Formula, Space group, Case, Functional, Remark, Result, measured
Hg2WO4, -, 2D sheet, HSE06@PBE, -, calculated smallest direct gap 4.138 eV, -
KBi5V4O18, Cm, -, PBE+U, -, energy of formation -2.06 eV per atom, -
PbCdSSe, R3m, -, vdW-DF-C09, without LO-TO splitting, top optical phonon 213 cm⁻¹, -
B2 CoTi, Pm-3m, -, RPBE, doubtful, net moment 0.45 μB per atom, -
In4C2Sn, R3m, (0001) in-plane biaxial strain of +4.5%, vdW-DF-C09, -, density of states within about 0.2 eV of the Fermi level 0.356 states/eV per atom, -
MgCdSn2O6, Cm, -2% uniaxial strain along [100], DFT-PBE, -, "energy relative to the unstrained cell 1.216 meV/atom; uniaxial stress, positive in tension -1.267 GPa", -
wolframite-type ZnWO4, -, uniaxially strained by +1.5% along [100], MACE-MPA-0 (machine-learned potential), -, volume 11.7 Å³ per atom, "unstrained ZnWO4 (P2/c): volume = 11.07 Å³/atom (293 K, diffraction)"
rock-salt PbSe, Fm-3m, -, DFT-PBE, -, longitudinal speed of sound in a polycrystal 3.246 km/s; transverse speed of sound in a polycrystal 1.860 km/s; elastic Debye temperature 198.2 K, "longitudinal speed of sound = 3200 m/s (300 K, ultrasonic pulse-echo), transverse speed of sound = 1750 m/s (300 K, ultrasonic pulse-echo), Debye temperature = 141 K (rock-salt)"
chalcopyrite CdSiAs2, -, -, DFT (LDA), -, lowest optical phonon at the zone centre (negative if imaginary) 47.61 cm⁻¹, -
Co3Ni, P2/m, uniaxially strained by +1% along [001], DFT-PBEsol, -, longest distance from Ni to its first shell of neighbours 2.471 Å; mean transverse strain -0.217 %, -
WTaSTe3, P3m1, -, rev-vdW-DF2, -, density of states within about 0.2 eV of the Fermi level 0.742 states/eV per atom, -
Ru3Co2Al5, C2/m, -, PET-OMat-S (machine-learned potential), -, energy of formation -0.63 eV per atom, -